Crystal, Symmetry, Case, Functional, Result, expt.
CsFeO2, Pnma, -, r²SCAN+U, highest magnetic moment on any atom 3.66 μ_B; μ0M 0.00 T; energy of the lowest non-ferromagnetic order relative to the ferromagnetic state -357 meV per magnetic atom, "CsFeO2 (Pbca): ordered moment 3.9 μB (for Fe, neutron powder diffraction)"
Ba2IO6Tl, Fm-3m, -, DFT-r2SCAN, mass per unit volume 6.87 g/cm3; ΔE vs. competing phases 101 meV per atom; cohesive energy (E_coh) 4.11 eV/atom, -
H5RhTh, Pmc21, -, DFT-r2SCAN, heat of formation -0.40 eV/atom, -
NbO3Ti, R3c, -, r²SCAN+U, magnetic moment per atom 0.00 μB per atom, -
dilithium molybdate (Li2MoO4), R-3, -, DFT-r2SCAN, mass per unit volume 3.07 g/cm3; ΔE vs. competing phases -61 meV per atom; cohesive energy (E_coh) 5.20 eV/atom, density 3.03 g/cm³ (single crystal)
As4Cs2Pt3, Fmmm, -, DFT-r2SCAN, heat of formation -0.45 eV/atom, -
wurtzite aluminium phosphide, -, -, DFT-r2SCAN, volume per atom 20.6 A^3/atom, -
ThCr2Si2-type TlCo2S2, I4/mmm, -, DFT-PBE, mass per unit volume 7.04 g/cm3; ΔE vs. competing phases 61 meV per atom; cohesive energy (E_coh) 3.99 eV/atom; electronic density of states at the Fermi level N(EF) 0.61 per eV per atom, -
manganese ditelluride (MnTe2), R-3m, -, DFT-r2SCAN, volume per atom 28.1 A^3/atom, MnTe2 (Pa-3): volume 27.89 Å³/atom (diffraction)
Bi3O7Sb, P-1, -, DFT-r2SCAN, mass per unit volume 8.65 g/cm3; ΔE vs. competing phases -13 meV per atom; cohesive energy (E_coh) 4.09 eV/atom, -
B4CoFe3Y, P21/m, spin polarization neglected, DFT-r2SCAN, volume per atom 9.6 A^3/atom, -
potassium chromite (KCrO2), Fd-3m, -, r²SCAN+U, highest magnetic moment on any atom 2.57 μ_B; μ0M 0.73 T; energy of the lowest non-ferromagnetic order relative to the ferromagnetic state 8 meV per magnetic atom, -
FeO7Ti2V, P21/c, -, r²SCAN+U, volume per atom 10.4 A^3/atom, -
Ni3I2O12, P-3, -, r²SCAN+U, magnetic moment per atom 0.00 μB per atom, -
RbLuS2, P-3m1, -, r²SCAN+rVV10, mass per unit volume 5.19 g/cm3; cohesive energy (E_coh) 4.98 eV/atom, -
ferrous oxide (FeO), R-3m, -, r²SCANh, theoretical band gap Eg 1.45 eV, -
Ba2Ni2O5, C2, -, DFT-r2SCAN, theoretical band gap Eg 0.34 eV, -
Fe2OCl4, Pmmn, -, DFT-r2SCAN, mass per unit volume 2.57 g/cm3; ΔE vs. competing phases 32 meV per atom; cohesive energy (E_coh) 3.68 eV/atom, -
Ga4Sr, I4/mmm, -, DFT-r2SCAN, mass per unit volume 5.82 g/cm3; cohesive energy (E_coh) 3.11 eV/atom; electronic density of states at the Fermi level N(EF) 0.18 per eV per atom, -
K2HgTe2, Ibam, -, DFT-PBE, magnetic moment per atom 0.00 μB per atom, -
A7 P, R-3m, -, r²SCAN+rVV10, mass per unit volume 3.26 g/cm3; ΔE vs. competing phases 54 meV per atom; cohesive energy (E_coh) 3.49 eV/atom; electronic density of states at the Fermi level N(EF) 0.13 per eV per atom, "P (phase not stated): cohesive energy 331 kJ/mol, or 3.43 eV per atom (atomization enthalpy at 0 K); P (white (cubic), I-43m): density 1.82 g/cm³"
Co3Fe11Ir2, P4/mmm, -, DFT-r2SCAN, μ0M 2.29 T; Fermi-level spin polarization magnitude 37 %; energy of the lowest non-ferromagnetic order relative to the ferromagnetic state 108 meV per magnetic atom, -
Li4O12Pd5, C2/c, -, PBE0, theoretical min. direct gap 3.37 eV; mass per unit volume 5.58 g/cm3, -
Ag2F6Ni, C2/m, -, DFT-HSE06, electronic band gap at the HSE06 level 1.35 eV, -